DFT results

* Hf4CN (I-4m2): N12 electronic DOS in a window of about ±0.2 eV centered on the Fermi energy 0.394 states/eV per atom
* HgPbF6 (R-3): DFT (LDA) (remark: doubtful: it includes the strain energy of another functional's geometry) E_form -1.9 eV/atom
* D022 NbPd3 (I4/mmm): TPSS average volume per atom 15 A^3/atom; vs measured: volume = 14.90 Å³/atom (diffraction)
* Na4Li4HfTiO8 (P-1): DFT (LDA) calculated Eg (direct) 2.824 eV
* Hf2In2C (R-3m): rMS-RPBEl electronic DOS in a window of about ±0.2 eV centered on the Fermi energy 0.368 states/eV per atom
* Co3PdNi2 (Amm2): PET-OMat-S (machine-learned potential) bulk modulus K 171 GPa
* Mo2Co4PtGeSi4 (I4mm): MACE-MPA-0 (machine-learned potential) average volume per atom 12 A^3/atom
* Ta4Ni (I4/m): PBEsol+DMFT maximum long-time d-shell magnetic moment in the paramagnetic phase 0.129 μB, max. instantaneous d moment 1.073 μB, mass enhancement m*/m 1.091
* HgMoF6 (P63/mmc): hybrid DFT (HSE06) calculated Eg (direct) 0.801 eV
* NbCo2Ir (Fm-3m), in the unit cell of NbCo2Al: DFT (LDA) net spin moment 0.4 μB/atom
* CdSnSSe (Pmm2), pressure: 4 GPa: optB86b-vdW electronic DOS in a window of about ±0.2 eV centered on the Fermi energy 0.274 states/eV per atom
* Hf2TiNi4Ge4 (Immm), +0.8% uniaxial strain along [010]: hybrid DFT (HSE06) calculated band gap 0.0 eV
* Cu3NiAl6 (Amm2): DFT (PBEsol) electronic DOS in a window of about ±0.2 eV centered on the Fermi energy 0.380 states/eV per atom
* ZrNiBi (Cmcm): SCAN+rVV10 electronic DOS in a window of about ±0.2 eV centered on the Fermi energy 0.573 states/eV per atom
* HfGaIr2 (Fm-3m), in the unit cell of HfMnIr2: r²SCAN+rVV10 electronic DOS in a window of about ±0.2 eV centered on the Fermi energy 0.993 states/eV per atom, average band velocity magnitude at EF 2.728 10⁵ m/s
* InGa3Al2N6 (C222), (001) in-plane biaxial strain of -1%: DFT (PBEsol) energy relative to the unstrained structure 1.780 meV atom⁻¹, average in-plane stress (σxx + σyy)/2 (tensile > 0) -2.465 GPa